Computed values

Calculations on Li4H3O3I (P21/m, no. 11) (lattice parameters set to Li4H3O3Br values) with GGA-PBE yield a lowest zone-center optical phonon frequency (negative if imaginary) of 54.50 cm-1, an ε∞ (isotropic average) of 2.725 and a long-wavelength index of refraction (isotropic average) of 1.651.

With GGA-PBE, we obtain for YScInN3 (P3m1) (+4.5% shear strain between [11-20] and [1-100]) a lowest zone-center optical phonon frequency (negative if imaginary) of 90.56 cm-1, an ε∞ (isotropic average) of 9.381 and a long-wavelength index of refraction (isotropic average) of 3.063.

With SevenNet-l3i5 (machine-learned potential), we obtain for AlNbO4 (I-4m2) an arithmetic mean of the Voigt and Reuss shear moduli of 57.74 GPa, a modulus of elasticity (Hill average) of 155.6 GPa, a c11 of 304.6 GPa, a c12 of 115.9 GPa, a c13 of 124.9 GPa and a c33 of 212.2 GPa.

With PBE+D3(BJ), we obtain for InGaCdO4 (R3m, no. 160) (shear strain of +4.5% between the [1-100] and [11-20] directions) (remark: doubtful: differences from other cells or methods may come from unequal k-meshes, smearings or other settings) a conduction-band effective mass of 0.14 m0.

With GGA-PBEsol, we obtain for W2MoSi6 (Fmmm, no. 69) (ε_[001] = +1.5%, uniaxial) a maximum first-shell Mo–neighbour separation r_max of 2.632 Å and an avg. transverse strain εT of -0.194 %.

Calculations on RuCo2Ni2Si10 (R-3m) with SevenNet-l3i5 (machine-learned potential) yield an arithmetic mean of the Voigt and Reuss shear moduli of 25.82 GPa, a modulus of elasticity (Hill average) of 73.74 GPa, a c11 of 198.6 GPa, a c12 of 146.0 GPa, a c13 of 153.4 GPa and a c33 of 240.2 GPa.

In experiments on LaMn2Ge2 (I4/mmm), the ordered moment is 3 μB (for Mn, 2 K, neutron diffraction). Calculations on LaMn2Ge2 (I4/mmm, no. 139) with WC yield a DOS near EF (about ±0.2 eV) of 0.683 states/eV per atom, a spin polarization near the Fermi level of -34.22 % and a largest on-site spin moment of 2.151 Bohr magnetons.

Calculations on MoAsF (R3m, no. 160) with PBE+D3(BJ) yield a length of lattice vector a of 3.031 Å, a lattice constant c of 18.05 Å, a ρ of 6.586 g/cc, a mean nearest-neighbour distance of 2.306 Å, a minimum first-shell distance around As of 2.533 Å and a maximum first-shell As–neighbour separation r_max of 2.533 Å.

Calculations on RbAuC2N2 (R-3, no. 148) (biaxially strained by +1.6% in the (0001) plane, cell otherwise fixed) with PET-OMat-S (machine-learned potential) yield a strain energy Es of 0.734 meV/atom and an average in-plane stress (tensile positive) of 0.256 GPa.

Calculations on In2PSb (R3m, no. 160) (ε_[1-100] = -2.4%, uniaxial) with SevenNet-l3i5 (machine-learned potential) yield a strain energy Es of 2.854 meV/atom and a stress along the uniaxial loading direction (positive for tension) of -1.187 GPa.

Calculations on SrTaSn2Si2 (Amm2, no. 38) with GGA-PBEsol yield a ΔHf of 0.16 eV per atom.

With GGA-PBE, we obtain for AlMoN2 (P-3m1, no. 164) a DOS near EF (about ±0.2 eV) of 0.291 states/eV per atom and an average Fermi velocity of 6.336 10⁵ m/s.